Q: What does r2SCAN give for barium niobium oxide (BaNb2O6) (Pbam, #55)?
A: The compression modulus is 128 GPa.

Q: What does r2SCAN give for cobalt palladium tin telluride (CoPdSn2Te2) (P2_1/c, #14)?
A: The compression modulus is 89 GPa.

Q: What does r²SCAN+U give for nickel platinum oxide (Ni6PtO8) (Fm-3m, #225)?
A: The compression modulus is 177 GPa.

Task: estimate the r²SCAN+U result for gadolinium copper zinc oxide (Gd7Cu16ZnO32) (P1, #1).
Answer: compression modulus 156 GPa

Q: What does r²SCAN+rVV10 give for barium actinium sulfide (BaAc2S4) (I-42d, #122)?
A: The compression modulus is 66 GPa.

Q: What does r2SCAN give for Hf9C4N6 (C2/c, #15)?
A: The compression modulus is 241 GPa.

Task: estimate the r2SCAN result for ordered Ba0.1Ca0.9Ir2 (P-3m1, #164).
Answer: compression modulus 178 GPa

Q: What does r2SCAN give for the Zr-Ga compound Zr5Ga3 (P6_3/mcm, #193)?
A: The compression modulus is 113 GPa.

Task: estimate the r2SCAN result for Y3Rh8Ga3 (Pm-3m).
Answer: compression modulus 130 GPa

Q: What does r²SCAN+rVV10 give for potassium tin sulfide (K2SnS3) (P-1, #2)?
A: The compression modulus is 20 GPa.

Q: What does r2SCAN give for Sc3InAs4O16 (P-4m2, #115)?
A: The compression modulus is 160 GPa.

Q: What does r2SCAN give for molybdenum rhenium carbide (MoRe2C) (P3m1, #156)?
A: The compression modulus is 365 GPa.

Q: What does r2SCAN give for Sb2O3 (Fd-3m)?
A: The compression modulus is 17 GPa.
In the lab, it shows a bulk modulus of 20 GPa (powder, X-ray diffraction in a diamond anvil cell).

Task: estimate the r²SCAN+rVV10 result for Cd3InSbTe3 (R3m).
Answer: compression modulus 42 GPa

Q: What does r²SCAN+rVV10 give for Sc2Te2Se (R-3m)?
A: The compression modulus is 33 GPa.

Task: estimate the r2SCAN result for calcite-type AlBO3.
Answer: compression modulus 227 GPa
In experiments on it, the bulk modulus is 207.2 GPa (synchrotron powder XRD in a diamond anvil cell at room temperature).

Task: estimate the PBEsol result for the Sc-Ru-Sn compound Sc4Ru3Sn (P4/mmm, #123).
Answer: compression modulus 135 GPa

Q: What does r2SCAN give for magnesium hafnium zirconium oxide (Mg2Hf3Zr2O12) (P-1, #2)?
A: The compression modulus is 183 GPa.

Task: estimate the r2SCAN result for Hf3N4 (Pnma).
Answer: compression modulus 242 GPa
In the lab, Hf3N4 (I-43d) shows a bulk modulus of 227 GPa (powder, compression measurements).

Task: estimate the r²SCAN+rVV10 result for CaPtBi (F-43m).
Answer: compression modulus 76 GPa

Task: estimate the r2SCAN result for lanthanum indium nitride (La5InN4) (P6_3/mmc, #194).
Answer: compression modulus 89 GPa

Task: estimate the r2SCAN result for Sc2TeSe (R-3m).
Answer: compression modulus 76 GPa

Task: estimate the r2SCAN result for the Tm-Zr-Ni compound Tm2ZrNi2 (P-1, #2).
Answer: compression modulus 83 GPa

Q: What does r2SCAN give for scandium titanium germanide (Sc3Ti2Ge3) (Pnma, #62)?
A: The compression modulus is 97 GPa.

Task: estimate the r2SCAN result for Ti10Si3B17 (Cmcm).
Answer: compression modulus 232 GPa

Task: estimate the r2SCAN result for indium titanium oxide (In2Ti2O7) (C2/m, #12).
Answer: compression modulus 142 GPa

Task: estimate the r2SCAN result for BeMgSi2O3N2 (P6_3/mmc, #194).
Answer: compression modulus 97 GPa

Q: What does r2SCAN give for zirconium silicide (Zr3Si2) (P4/mbm, #127)?
A: The compression modulus is 138 GPa.

Q: What does r2SCAN give for YAG (Al5Y3O12)?
A: The compression modulus is 187 GPa.
Experimentally, it has a bulk modulus of 186 GPa (garnet).

Task: estimate the r²SCAN+U result for CuMg32V7O40 (P4/m).
Answer: compression modulus 170 GPa

Task: estimate the r2SCAN result for manganese nickel silicide (Mn3Ni2Si) (Fd-3m, #227).
Answer: compression modulus 135 GPa

Q: What does r²SCAN+rVV10 give for Sn2GeI6 (Fddd, #70)?
A: The compression modulus is 15 GPa.